crystal  space group  method  result  measured
monoclinic Br₁₄Pb₂Sr₆Te  No. 8  HSE06+D3  computed band-gap energy 3.09 eV  -
cubic Ag₄Al₃ClO₁₂Si₃  No. 218  r2SCAN  mean atomic volume 15.2 A^3/atom  -
triclinic CsH₃Se₁₀Si₄  No. 2  r2SCAN+rVV10  magnetization M 0.00 μ_B/atom  -
KYSb4O12  P-31m  r2SCAN  magnetization M 0.00 μ_B/atom  -
tetragonal HfSbTi  No. 139  r2SCAN+rVV10  mean atomic volume 19.9 A^3/atom  -
orthorhombic CrO₄Rb₂  No. 62  r2SCAN+rVV10  mean atomic volume 17.9 A^3/atom  volume 18.61 Å³/atom (diffraction)
orthorhombic B₄Mn₂V  No. 71  r2SCAN  current polarization (j_↑ − j_↓)/(j_↑ + j_↓) -6 %; minimum directional plasma frequency 3.48 eV; ω_p (maximum over directions) 4.19 eV; ρλ product 14.5 10⁻¹⁶ Ω m²; minimum ρλ over the transport axes 12.3 10⁻¹⁶ Ω m²; ρλ along the worst axis 18.9 10⁻¹⁶ Ω m²  -
rhombohedral GeO₃Zr  No. 148  HSE06  computed minimum direct band gap 3.86 eV  -